In experiments on MnCr2O4 (Fd-3m), the saturation moment per atom is 0.171 μB (spinel, net moment below Curie temperature, conical spiral structure). r2SCAN+U gives the manganese chromium oxide MnCr2O4 in Fd-3m a largest atomic magnetic moment of 4.02 Bohr magnetons, a magnetisation μ_0M of 0.15 T and a lowest energy among non-FM spin configurations, referenced to FM of -25 meV per magnetic atom.
When Fe2O(PO4) (Pnma) is measured, the ordered moment is 4.22 μB (for Fe, the larger of two iron sites, at 12.1 K). r2SCAN+U gives Fe2O(PO4) in Pnma a largest atomic magnetic moment of 3.89 Bohr magnetons, a magnetisation μ_0M of 0.00 T and a lowest energy among non-FM spin configurations, referenced to FM of -81 meV per magnetic atom.
r²SCAN predicts that Ba2NiTeO6 in R-3m has a largest atomic magnetic moment of 1.61 Bohr magnetons, a magnetisation μ_0M of 0.00 T and a lowest energy among non-FM spin configurations, referenced to FM of -22 meV per magnetic atom.
r²SCAN gives the vanadium nickel silicide VNiSi in Pnma a largest atomic magnetic moment of 1.33 Bohr magnetons, a magnetisation μ_0M of 0.00 T, an absolute DOS spin polarization at E_F of 0.00 % and a lowest energy among non-FM spin configurations, referenced to FM of -40 meV per magnetic atom.
r²SCAN predicts that Tm6CoBi2 intermetallic in P-62m (remark: 4f moments left out) has a largest atomic magnetic moment of 1.20 Bohr magnetons, a magnetisation μ_0M of 0.15 T, an absolute DOS spin polarization at E_F of 44 % and a lowest energy among non-FM spin configurations, referenced to FM of 71 meV per magnetic atom.
r²SCAN predicts that the silver platinum fluoride AgPtF6 in P-1 has a largest atomic magnetic moment of 0.49 Bohr magnetons, a magnetisation μ_0M of 0.11 T and a lowest energy among non-FM spin configurations, referenced to FM of 2 meV per magnetic atom.
r²SCAN predicts that Nd2Mn3Sb4S12 in P-1 (remark: 4f moments left out) has a largest atomic magnetic moment of 4.25 Bohr magnetons, a magnetisation μ_0M of 0.00 T and a lowest energy among non-FM spin configurations, referenced to FM of -38 meV per magnetic atom.
r²SCAN predicts that TiCo4Al3 intermetallic in R-3m has a largest atomic magnetic moment of 0.87 Bohr magnetons, a magnetisation μ_0M of 0.00 T, an absolute DOS spin polarization at E_F of 0.00 % and a lowest energy among non-FM spin configurations, referenced to FM of -27 meV per magnetic atom.
OFR2 predicts that V3Fe4Ga intermetallic in R-3m has a largest atomic magnetic moment of 1.07 Bohr magnetons, a magnetisation μ_0M of 0.00 T, an absolute DOS spin polarization at E_F of 0.00 % and a lowest energy among non-FM spin configurations, referenced to FM of -5 meV per magnetic atom.
r2SCAN+U gives Pd4V2O9 in P-3c1 a largest atomic magnetic moment of 0.96 Bohr magnetons, a magnetisation μ_0M of 0.00 T, an absolute DOS spin polarization at E_F of 100 % and a lowest energy among non-FM spin configurations, referenced to FM of -59 meV per magnetic atom.
r²SCAN predicts that the sodium iridium oxide Na4IrO4 in I4/m has a largest atomic magnetic moment of 1.17 Bohr magnetons, a magnetisation μ_0M of 0.00 T and a lowest energy among non-FM spin configurations, referenced to FM of -9 meV per magnetic atom.
r²SCAN gives the thulium iron boride TmFe5B2 in Immm (remark: 4f moments left out) a largest atomic magnetic moment of 2.33 Bohr magnetons, a magnetisation μ_0M of 1.34 T, an absolute DOS spin polarization at E_F of 3 % and a lowest energy among non-FM spin configurations, referenced to FM of 130 meV per magnetic atom.
r²SCAN predicts that the manganese nickel germanide MnNi3Ge2 in P21/m has a largest atomic magnetic moment of 3.62 Bohr magnetons, a magnetisation μ_0M of 0.00 T, an absolute DOS spin polarization at E_F of 0.00 % and a lowest energy among non-FM spin configurations, referenced to FM of -9 meV per magnetic atom.
r²SCAN predicts that V3Ni7 intermetallic in C2/m has a largest atomic magnetic moment of 0.96 Bohr magnetons, a magnetisation μ_0M of 0.32 T, an absolute DOS spin polarization at E_F of 24 % and a lowest energy among non-FM spin configurations, referenced to FM of 5 meV per magnetic atom.
r²SCAN predicts that Bi3Cu2Sb3O14 in R-3m (remark: the magnetic order is undecided) has a largest atomic magnetic moment of 0.77 Bohr magnetons, a magnetisation μ_0M of 0.08 T, an absolute DOS spin polarization at E_F of 100 % and a lowest energy among non-FM spin configurations, referenced to FM of 1 meV per magnetic atom.
r²SCAN gives SrNi2F6 in P-31m (remark: the magnetic order is undecided) a largest atomic magnetic moment of 1.72 Bohr magnetons, a magnetisation μ_0M of 0.37 T and a lowest energy among non-FM spin configurations, referenced to FM of 0.0 meV per magnetic atom.
r2SCAN+U predicts that the copper scandium oxide Cu6ScO8 in Fm-3m (remark: the magnetic order is undecided) has a largest atomic magnetic moment of 0.63 Bohr magnetons, a magnetisation μ_0M of 0.06 T and a lowest energy among non-FM spin configurations, referenced to FM of -31 meV per magnetic atom.
r2SCAN+U gives VB2O4 in C2/c a largest atomic magnetic moment of 2.18 Bohr magnetons, a magnetisation μ_0M of 0.00 T and a lowest energy among non-FM spin configurations, referenced to FM of -231 meV per magnetic atom.
r2SCAN+U predicts that Ba2CaCuV2F14 in C2/c (remark: the magnetic order is undecided) has a largest atomic magnetic moment of 1.50 Bohr magnetons, a magnetisation μ_0M of 0.13 T and a lowest energy among non-FM spin configurations, referenced to FM of -20 meV per magnetic atom.
r2SCAN+U gives Fe5(PO4)4 in P-1 (remark: the magnetic order is undecided) a largest atomic magnetic moment of 3.93 Bohr magnetons, a magnetisation μ_0M of 0.16 T and a lowest energy among non-FM spin configurations, referenced to FM of -22 meV per magnetic atom.
r2SCAN+U gives GeV3O9 in P4212 a largest atomic magnetic moment of 0.67 Bohr magnetons, a magnetisation μ_0M of 0.00 T and a lowest energy among non-FM spin configurations, referenced to FM of -7 meV per magnetic atom.
r²SCAN predicts that the iron cobalt silicide Fe8Co2Si in C2/m has a largest atomic magnetic moment of 2.83 Bohr magnetons, a magnetisation μ_0M of 2.23 T, an absolute DOS spin polarization at E_F of 22 % and a lowest energy among non-FM spin configurations, referenced to FM of 72 meV per magnetic atom.
r2SCAN+U gives HoCrTeO6 in P-31c (remark: 4f moments left out) a largest atomic magnetic moment of 2.42 Bohr magnetons, a magnetisation μ_0M of 0.00 T and a lowest energy among non-FM spin configurations, referenced to FM of -6 meV per magnetic atom.
r²SCAN gives Gd2InSbO7 in Imma a largest atomic magnetic moment of 6.87 Bohr magnetons, a magnetisation μ_0M of 0.00 T and a lowest energy among non-FM spin configurations, referenced to FM of -2 meV per magnetic atom.